Calculated properties

Formula & Space group & Case & observed & Theory & Result \\
\hline
GaAl$_{4}$N$_{2}$P$_{3}$ & R3m & - & - & B1WC & calculated smallest direct gap 0.513 eV \\
Cd$_{3}$Zn$_{3}$Se$_{5}$Te & P3m1 & +1.6% isotropic strain within the (0001) plane & - & M05-2X & calculated smallest direct gap 3.788 eV \\
SnTiBr6 & C2/m & on the lattice of SnZrBr6 & - & HSE06+D3 & calculated smallest direct gap 1.694 eV; shear modulus (Hill average) 6.75 GPa; Young's modulus (Hill average) 16.42 GPa; Poisson's ratio (Hill average) 0.217 \\
LiF$_{2}$H & R-3m & +1.5% isotropic strain within the (11-20) plane & - & GW (G0W0 from PBEsol) & calculated smallest direct gap 12.65 eV \\
Na$_{3}$TaSeTe$_{3}$ & R3m & - & - & revM11 & calculated smallest direct gap 5.696 eV \\
InGa3Te2Se2 & Cm & -3% uniaxial strain along [010], other dimensions held & - & r²SCAN+D3(BJ) & calculated smallest direct gap 0.686 eV \\
HfSe$_{2}$ (hafnium diselenide) & Pnma & - & HfSe2 (1T, P-3m1): smallest direct gap 2.02 eV (reflectivity) & r²SCANh & calculated smallest direct gap 0.984 eV \\
delafossite YCuO$_{2}$ & R-3m & +3% isotropic strain within the (0001) plane & - & OFR2 & calculated smallest direct gap 2.679 eV \\
ScGaO$_{3}$ & C2/c & - & - & hybrid DFT (HSE06) & calculated smallest direct gap 5.399 eV \\
Pb$_{2}$YSbO$_{6}$ & Fm-3m & same cell size and shape as Ba$_{2}$YSbO$_{6}$ & - & evGW0@r²SCAN & calculated smallest direct gap 2.683 eV; median energy of the optical transitions 6.090 eV \\
FeSi$_{2}$ (iron disilicide) & Cmce & - & smallest direct gap 0.83 eV, hole mass 0.9 m_e (multi-band fit to Udono's measured conductivity) & hybrid DFT (HSE06) & calculated smallest direct gap 1.753 eV; hole mass (harmonic mean over directions) 0.263 m_e \\
Ag$_{3}$AuZn$_{2}$O$_{8}$ & P-1 & same cell size and shape as Ag$_{3}$AuCd$_{2}$O$_{8}$ & - & hybrid DFT (HSE06) & calculated smallest direct gap 2.416 eV \\
Sr2BiAsO2Te3 & Cm & - & - & HSE12s & calculated smallest direct gap 1.468 eV \\
LaAlO$_{3}$ (lanthanum aluminate) & Pm-3m & same cell size and shape as LaGaO$_{3}$ & unstrained LaAlO3 (perovskite, R-3c): band gap 5.6 eV & SCAN & calculated smallest direct gap 4.026 eV \\
Na$_{3}$AlF$_{6}$ (sodium hexafluoroaluminate) & I4/mmm & 15 GPa & - & DFT (r2SCAN) & calculated smallest direct gap 6.606 eV \\
Ge3Si13 & R3m & - & - & DFT (PBEsol) & calculated smallest direct gap 1.177 eV \\
YSc$_{2}$Ga$_{2}$N$_{5}$ & R3m & same cell size and shape as YSc$_{2}$In$_{2}$N$_{5}$ & - & HSEsol & calculated smallest direct gap 2.605 eV \\
Fe$_{4}$Sb$_{4}$Se$_{3}$S & P1 & - & - & hybrid DFT (HSE06) & calculated smallest direct gap 1.504 eV \\
SrZrTeO$_{6}$ & P312 & - & - & GW (G0W0 from LDA) & calculated smallest direct gap 5.085 eV \\
Pb$_{5}$S$_{2}$Se$_{2}$Te & C2/m & - & - & rev-vdW-DF2 & calculated smallest direct gap 0.469 eV \\
Ga4AlBAs6 & P3m1 & - & - & hybrid DFT (HSE06) & calculated smallest direct gap 0.716 eV; hole mass (harmonic mean over directions) 0.166 m_e \\
Cd$_{4}$Hg$_{3}$S$_{6}$Se & R3m & - & - & hybrid DFT (HSE06) & calculated smallest direct gap 0.668 eV \\
Ga$_{2}$BPAs$_{2}$ & Imm2 & - & - & GW (G0W0 from r²SCAN) & calculated smallest direct gap 1.293 eV \\
HgZn4SeTe4 & Cm & at 4.5 GPa & - & CAM-B3LYP & calculated smallest direct gap 4.519 eV \\